Computed values

Crystal & Space group & Case & Theory & Result & experiment \\
\hline
AgAlTe2 & P-4m2, #115 & - & hybrid DFT (HSE06) & calculated E_gap 1.48 eV & AgAlTe2 (I-42d): band gap = 2.3 eV \\
YAlF6 & Fm-3m, #225 & - & DFT (r2SCAN) & net spin moment 0.00 μ_B/atom & - \\
HfTiO4 & P2/c & (021) surface & DFT (r2SCAN) & surface formation energy 1.43 J/m^2 & - \\
Si4TeO11 & R-3c, #167 & - & DFT (r2SCAN) & incompressibility 64 GPa & - \\
Ti5V2O13 & P-1, #2 & - & r2SCAN+U & net spin moment 0.00 μ_B/atom & - \\
InSb3S6 & Cmc21 & - & HSE06+D3 & calculated minimum direct energy gap 2.02 eV; volumetric mass density 4.59 g/cm3; formation energy ΔE_cp relative to the most competing phases 117 meV/atom & - \\
D03 Ta3W (3 3 1) & - & - & DFT (r2SCAN) & surface formation energy 3.02 J/m^2 & - \\
Ba4In2O7 & Cmcm, #63 & - & r2SCAN+rVV10 & formation energy per atom -2.44 eV/atom & - \\